Calculated properties

- CdYCsSe3 [No. 63]: r2SCAN length of lattice vector a 4.278 angstrom, lattice parameter b 16.12 angstrom, c 11.17 angstrom; vs experimental value: a = 4.239, b = 15.819, c = 11.064 Å (153 K, diffraction, on the paper's own axes)
- AlGaN2, (11-20) surface slab, ~8 Å thick: PBEsol length of lattice vector a 5.100 angstrom, lattice parameter b 5.453 angstrom, average distance from each atom to its closest neighbor 1.861 angstrom, thickness d from the bottommost to the topmost atom 6.394 angstrom
- Hf3Zr4N7 [P-1]: r2SCAN length of lattice vector a 6.431 angstrom, lattice parameter b 7.213 angstrom, c 8.550 angstrom
- SnGe [Imm2], As substituting for Ge (site 3 of 5), 1 in 15: r2SCAN length of lattice vector a 4.377 angstrom, lattice parameter b 4.330 angstrom, c 30.66 angstrom, average bond length at the dopant site (4 nearest neighbors) 2.647 angstrom, change in cell volume per atom 0.699 %
- Sn4PbSe5 [No. 139], Cu on the Sn site (site 2 of 2), dopant: Cu, 12.5%: PBE length of lattice vector a 4.263 angstrom, c 30.45 angstrom, average bond length at the dopant site (6 nearest neighbors) 2.874 angstrom, change in cell volume per atom -2.018 %
- dhcp aluminium: r2SCAN length of lattice vector a 2.822 angstrom, c 9.278 angstrom, ρ 2.801 g/cm3, average distance from each atom to its closest neighbor 2.822 angstrom, shortest interatomic contact 2.822 angstrom; vs experimental value: Al (Fm-3m): density = 2.6989 g/cm³ (293 K, 99.996% purity)
- Ga2In2SSe3 [No. 156]: PBE+D3(BJ) length of lattice vector a 3.852 angstrom, c 16.26 angstrom
- stishovite (silicon dioxide) [No. 136], Nb on the Si site, 1 in every 8 substituted: LDA length of lattice vector a 4.239 angstrom, c 2.746 angstrom, average bond length at the dopant site (6 nearest neighbors) 1.966 angstrom, change in cell volume per atom 6.525 %
- tin monocarbide (SnC) [No. 160], Ga on the Sn site (site 5 of 7), dopant: Ga, 14.3%: PBEsol length of lattice vector a 3.524 angstrom, c 60.40 angstrom, average bond length at the dopant site (4 nearest neighbors) 2.097 angstrom, change in cell volume per atom -2.897 %
- In3AlSe4, two-dimensional structure: r2SCAN length of lattice vector a 5.775 angstrom, lattice parameter b 7.950 angstrom, thickness d from the bottommost to the topmost atom 3.375 angstrom
- TiHfSe2Te2 [No. 156]: r²SCAN+D3(BJ) length of lattice vector a 3.759 angstrom, c 12.86 angstrom
- Al5GaN6 [No. 156], Mg on the Al site (site 3 of 5), 1 in every 20 substituted: PBEsol length of lattice vector a 3.131 angstrom, c 15.14 angstrom, average bond length at the dopant site (4 nearest neighbors) 2.031 angstrom, change in cell volume per atom 0.940 %
- gamma-GaSe [R3m], Bi substituting for Se (site 2 of 2), 1 in 14: PBE+D3(BJ) length of lattice vector a 3.824 angstrom, c 23.46 angstrom, average bond length at the dopant site (3 nearest neighbors) 2.679 angstrom, change in cell volume per atom 1.439 %
- Ti2Te2P [No. 166]: PBE+D3(BJ) length of lattice vector a 3.594 angstrom, c 27.71 angstrom, ρ 6.138 g/cm3, average distance from each atom to its closest neighbor 2.574 angstrom, mean spacing of neighbouring layers 9.235 angstrom; vs experimental value: a = 3.639, c = 28.488 Å (3R-Ta2CS2 type, hexagonal setting, powder X-ray diffraction)
- indium(III) arsenide (InAs), (110) surface slab, ~9 Å thick: PBEsol length of lattice vector a 4.297 angstrom, lattice parameter b 6.077 angstrom, average distance from each atom to its closest neighbor 2.619 angstrom, thickness d from the bottommost to the topmost atom 7.045 angstrom
- CuCdMg4O6 [No. 10]: LDA length of lattice vector a 5.261 angstrom, lattice parameter b 2.962 angstrom, c 7.539 angstrom
- zinc tungsten oxide (ZnWO4) [No. 216], vanadium on the W site, dopant: V, 25%: PBEsol length of lattice vector a 8.468 angstrom, average bond length at the dopant site (4 nearest neighbors) 1.702 angstrom, change in cell volume per atom -1.921 %
- GaInP2 [No. 156]: PBE length of lattice vector a 4.042 angstrom, c 6.675 angstrom
- Cd3Se2Te [No. 156], Sb on the Te site, 1 in every 4 substituted: r2SCAN length of lattice vector a 4.409 angstrom, c 10.99 angstrom, average bond length at the dopant site (4 nearest neighbors) 2.765 angstrom, change in cell volume per atom -0.335 %
- yttrium monoaluminate (YAlO3) [No. 167]: PBEsol length of lattice vector a 5.257 angstrom, c 12.60 angstrom, ρ 5.417 g/cm3, average distance from each atom to its closest neighbor 1.956 angstrom, mean Al–neighbor distance (6 nearest neighbors) 1.888 angstrom; vs experimental value: YAlO3 (Pnma): density = 5.37 g/cm³ (298 K, Ce-activated)
- Al3Ga4BN4As4 [No. 156], Se on the As site (next to 3 Al and 1 Ga), 1 in every 8 substituted: PBEsol length of lattice vector a 7.065 angstrom, c 5.789 angstrom, average bond length at the dopant site (4 nearest neighbors) 2.404 angstrom, change in cell volume per atom 0.603 %
- Al2CuNi [No. 8], Fe on the Cu site, dopant: Fe, 25%: PBE length of lattice vector a 8.923 angstrom, lattice parameter b 2.892 angstrom, c 4.150 angstrom, average bond length at the dopant site (13 nearest neighbors) 2.673 angstrom, change in cell volume per atom -1.009 %
- SnZnTi2 [No. 47]: PBEsol length of lattice vector a 2.924 angstrom, lattice parameter b 4.017 angstrom, c 5.688 angstrom, ρ 6.954 g/cm3, average distance from each atom to its closest neighbor 2.758 angstrom, shortest interatomic contact 2.682 angstrom
- α-trisilicon tetranitride, Bi on the Si site (site 1 of 2), 1 in every 12 substituted: PBE length of lattice vector a 7.974 angstrom, c 5.766 angstrom, average bond length at the dopant site (4 nearest neighbors) 2.149 angstrom, change in cell volume per atom 5.674 %